WC predicts that the (110) surface of Mg3Zn2O5 (space group I4/mmm) (8.5 Å film) has a conduction band minimum below the vacuum level of 2.56 eV. PBEsol gives HfSnGeSiO<sub>8</sub> (space group C2, no. 5) (remark: doubtful) a directionally averaged hole effective mass (harmonic mean) of 5.774 m_e. PBE gives the (010) surface of Ru2PtNi (space group Cm) (8.0 Å film) an electronic density of states near the Fermi level (within about 0.2 eV) of 1.516 states/eV per atom. PBE predicts that the hexagonal ZnSe(11-20) surface (10.1 Å film) has a γ<sub>surf</sub> of 0.27 J/m2. In experiments on ZnSe (F-43m), the surface energy is 0.6 J/m² ((110) face, fracture energy, fracture experiments). optB88-vdW gives a 2D slab of ordered In<sub>0.75</sub>Ga<sub>0.25</sub>Te<sub>0.25</sub>Se<sub>0.75</sub> (space group Cm, no. 8) (1 layer) (remark: doubtful) a valence band maximum below the vacuum level of 6.14 eV. HSE06@PBE predicts that CdI2-type SnSe<sub>2</sub> has a calculated bandgap of 1.24 eV. In the lab, it shows a band gap of 1.0 eV (1T layered hexagonal (trigonal), optical absorption). LDA gives ordered Ge<sub>0.75</sub>Si<sub>0.25</sub> (space group P6<sub>3</sub>mc, no. 186) (remark: doubtful: the gap is so narrow that the bands may be crossed or inverted) a calculated min. direct gap of 0.019 eV. PBEsol gives a neutral Nb-on-Y antisite in YNbMo4 (space group F-43m) (24-atom cell) a mean outward displacement of first-shell atoms from the defect site of -0.029 Å and a largest displacement magnitude among host-lattice atoms of 0.032 Å.